First-principles data

tetragonal nickel(II) dichromate (space group I4_1/a) was studied in r²SCAN+U, where its bulk modulus equals 26 GPa.

Ho13Cr5Sb6O42 (space group P1) was studied in r²SCAN+U, where its bulk modulus equals 186 GPa.

Ti3TaS4 (space group P-6m2) was studied in r2SCAN, where its bulk modulus equals 163 GPa.

cubic CsRbIn2O3 (space group P2_13) was studied in r2SCAN, where its bulk modulus equals 51 GPa.

Within r²SCAN+U, triclinic NiV3O8 (space group P1) is found to have a bulk modulus of 149 GPa.

orthorhombic CuHg2AlTe4 (space group Pmn2_1) was studied in r2SCAN, where its bulk modulus equals 46 GPa.

orthorhombic NbGe (space group Pnma) was studied in r2SCAN, where its bulk modulus equals 141 GPa.

Within r2SCAN, cubic Ag3Sn2Ge3P6 (space group I-43m) is found to have a bulk modulus of 70 GPa.

Sc2Ti5Ge2N10 (space group P2/m) was studied in r²SCAN+rVV10, where its bulk modulus equals 165 GPa.

Within PBEsol, tetragonal Hf2Ti4Os5Hg (space group P4/mmm) is found to have a bulk modulus of 204 GPa.

Measurements on TaB2 (P6/mmm) find a bulk modulus of 336.3 GPa (AlB2-type hexagonal, powder, equation of state from high-pressure X-ray diffraction). Within r2SCAN, AlB2-type tantalum diboride is found to have a bulk modulus of 317 GPa.

monoclinic lanthanum orthoniobate (space group C2/c) was studied in r2SCAN, where its bulk modulus equals 114 GPa.

monoclinic PbSnSe2 (space group P2_1/c) was studied in r²SCAN+rVV10, where its bulk modulus equals 33 GPa.

Within PBEsol, cubic GaHf5N8 (space group F-43m) is found to have a bulk modulus of 211 GPa.

Within r²SCAN+rVV10, triclinic NH4Na2Tl3Be2InAlF14 (space group P1) is found to have a bulk modulus of 33 GPa.

cubic Ba2HfNbO6 (space group Fm-3m) was studied in r2SCAN, where its bulk modulus equals 176 GPa.

Within r2SCAN, trigonal HfW24O50 (space group P3) is found to have a bulk modulus of 248 GPa.

Within r2SCAN, Hf4Al4C5 (space group P-6m2) is found to have a bulk modulus of 181 GPa.

Within r²SCAN+U, monoclinic Cu3O4 (space group P2_1/c) is found to have a bulk modulus of 106 GPa.

Within r2SCAN, monoclinic BiScCl6 (space group C2) is found to have a bulk modulus of 10 GPa.

Within r2SCAN, trigonal NaYMg2Cd4Te8 (space group P-3m1) is found to have a bulk modulus of 36 GPa.

Experimentally, SnSe (alpha-SnSe, GeS type, orthorhombic Pnma) has a bulk modulus of 31.1 GPa (synchrotron powder XRD in DAC). Within r²SCAN+rVV10, rock salt stannous selenide (space group Fm-3m) is found to have a bulk modulus of 56 GPa.

Within r2SCAN, cubic HfTi3N4 (space group Pm-3m) is found to have a bulk modulus of 287 GPa.

orthorhombic Mg4ThS6 (space group Cmcm) was studied in r2SCAN, where its bulk modulus equals 76 GPa.

Within r²SCAN+rVV10, monoclinic K2AuAsS4 (space group P2_1/m) is found to have a bulk modulus of 21 GPa.

Within r2SCAN, YO (space group R-3m) is found to have a bulk modulus of 113 GPa.

Ti7N (space group R-3) was studied in r2SCAN, where its bulk modulus equals 127 GPa.

Within r²SCAN+rVV10, trigonal HgWAsPSe2 (space group P3m1) is found to have a bulk modulus of 39 GPa.

Within r2SCAN, rhombohedral AcCdPO (space group R-3m) is found to have a bulk modulus of 83 GPa.

Within r²SCAN+U, SrYTi2O6 (space group Pc) is found to have a bulk modulus of 177 GPa.

Hf2Ti2Al3 (space group P6/mmm) was studied in r2SCAN, where its bulk modulus equals 123 GPa.

Within r²SCAN+U, CoPtO3 (space group R-3) is found to have a bulk modulus of 191 GPa.